Computed values

K2TaSbO6 (Fm-3m); GGA-PBEsol; volume: 12.6 Å³ per atom
SnZrSr₂O₆ (I4/m), +1% biaxial strain in the (110) plane; GGA-PBEsol; lattice constant c: 8.326 Å; density: 5.862 g/cm³; mean distance to the nearest neighbour: 2.174 Å; shortest distance from Sr to its first shell of neighbours: 2.618 Å; longest distance from Sr to its first shell of neighbours: 2.862 Å; strain normal to the (110) plane: -0.616 %
selenium (Pmma); GGA-PBEsol; volume: 21.8 Å³ per atom [measured: Se (P21/c): volume 29.81 Å³/atom (299 K, diffraction)]
Ti₅HfC₃N₃ (Pm); WC; volume: 10.1 Å³ per atom
Y2Sc2InGa2N7 (Imm2); HSE06 hybrid DFT; theoretical band gap: 2.16 eV
Au₄EuSb₁₂ (Im-3); PBE+U; largest spin moment on one atom: 6.760 μB
Ni₃CoSi₈ (Pm-3m), +1.6% biaxial strain in the (110) plane; GGA-PBEsol; density: 4.868 g/cm³; mean distance to the nearest neighbour: 2.319 Å; shortest distance from Co to its first shell of neighbours: 2.306 Å; longest distance from Co to its first shell of neighbours: 2.328 Å; strain normal to the (110) plane: -1.117 %
ordered Ga₀.₅Al₀.₅N (Cm), -1% biaxial strain in the (100) plane; GGA-PBEsol; volume: 10.8 Å³ per atom